Calculated properties

Measurements on BP (F-43m) find a volume of 11.68 Å³/atom (diffraction). According to DFT-LDA, zinc-blende boron monophosphide (#216) has a volume of 11.3 Å³ per atom.
At the PET-OMAD-S (machine-learned potential) level, monoclinic GeSi₂N₄ (#11) shows a volume of 11.1 Å³ per atom.
According to r²SCAN, orthorhombic La₂HfTiO₇ (#74) has a volume of 13.5 Å³ per atom.
Experiment gives GaSe (P-6m2) a volume of 24.14 Å³/atom (diffraction). According to GGA-PBE, hexagonal gallium monoselenide (#194) has a volume of 21.5 Å³ per atom.
At the rigid-ion Morse (force field) level, Mg2Zn2SnSiO8 (Imm2) shows a volume of 10.6 Å³ per atom.
According to DFT-LDA, SrCaTi2O6 (Fm-3m) has a volume of 11.3 Å³ per atom.
At the rev-vdW-DF2 level, rhombohedral ScGeBiTe₄ (#160) shows a volume of 30.6 Å³ per atom.
At the PET-OMat-S (machine-learned potential) level, monoclinic NiAl₂In (#10) shows a volume of 16.8 Å³ per atom.
According to GGA-PBEsol, tetragonal strontium aluminum tantalate (#124) has a volume of 11.9 Å³ per atom.
At the PET-OMAD-S (machine-learned potential) level, rhombohedral TiTaRu₄Al₂ (#166) shows a volume of 14.0 Å³ per atom.
In experiments on MnO2 (Pnma), the volume is 9.85 Å³/atom (diffraction). At the GGA-PBEsol level, ramsdellite manganese(IV) oxide (#62) (remark: not the ground state) shows a volume of 9.8 Å³ per atom.
At the GGA-PBE level, monoclinic GeSi₇ (#6) shows a volume of 20.9 Å³ per atom.
At the PET-MAD-S 1.6+D3(BJ) (machine-learned potential) level, rhombohedral Ga₅As₄Sb (#160) shows a volume of 23.6 Å³ per atom.
According to GGA-PBEsol, cubic AgSe₃ (#229) has a volume of 20.4 Å³ per atom.
According to GGA-PBEsol, monoclinic Pt₂GeSi (#14) has a volume of 15.6 Å³ per atom.
According to GGA-PBE, Si3C5 (P-43m) has a volume of 9.3 Å³ per atom.
At the PBE+D4 level, monoclinic Cd₅SeTe₄ (#8) shows a volume of 33.7 Å³ per atom.
At the MACE-MPA-0 (machine-learned potential) level, monoclinic Y₂HfGeO₇ (#8) shows a volume of 15.5 Å³ per atom.
According to GGA-PBEsol, SnSSe (I41md) has a volume of 24.7 Å³ per atom.
At the r²SCAN level, orthorhombic SnHf₃O₈ (#71) shows a volume of 12.5 Å³ per atom.
According to GGA-PBE, monoclinic WMoGe₂Si₂ (#12) has a volume of 14.5 Å³ per atom.
At the MACE-MPA-0 (machine-learned potential) level, monoclinic CoPd₂Ni₅Si₈ (#6) shows a volume of 12.7 Å³ per atom.
In experiments on GaN (P63mc), the volume is 11.52 Å³/atom (diffraction). At the GGA-PBE level, wurtzite gallium mononitride (#186) shows a volume of 11.8 Å³ per atom.
According to GGA-PBE, cubic NaCd₃ (#225) has a volume of 23.1 Å³ per atom.
At the Stillinger-Weber (force field) level, orthorhombic Cd₂HgSeTe₂ (#44) shows a volume of 31.8 Å³ per atom.
According to GGA-PBEsol, gallium(III) antimonide-I has a volume of 28.5 Å³ per atom.
According to SevenNet-l3i5 (machine-learned potential), orthorhombic CaIrS₃ (#63) has a volume of 19.0 Å³ per atom.
At the MACE-MPA-0 (machine-learned potential) level, cubic Co₃Ag (#221) shows a volume of 12.6 Å³ per atom.
At the DFT-LDA level, tetragonal BaSrCl₄ (#123) shows a volume of 28.4 Å³ per atom.
Experimentally, InP (F-43m) has a volume of 25.41 Å³/atom (diffraction). According to DFT-LDA, wurtzite indium monophosphide (#186) has a volume of 25.1 Å³ per atom.
According to MACE-MPA-0 (machine-learned potential), trigonal B₆N₃As₂P (#157) has a volume of 9.7 Å³ per atom.
At the PBEsol+D3(BJ) level, boron subarsenide (B₆As) shows a volume of 9.0 Å³ per atom.